DFT results

crystal & symmetry & functional & remark & volume [Å³ per atom] & lab value \\
\hline
Fe$_2$STe & P2$_1$/m & PBE+D3(BJ) & doubtful & 18.9 & - \\
Ru2Sb2TeS & P21 & DFT (PBE) & - & 20.8 & - \\
SnSb & Immm & DFT (PBE) & - & 29.6 & SnSb (Fm-3m): volume = 28.79 Å³/atom (diffraction) \\
Ag$_2$TaNbO$_6$ & R$\bar{3}$ & DFT (PBEsol) & - & 11.9 & - \\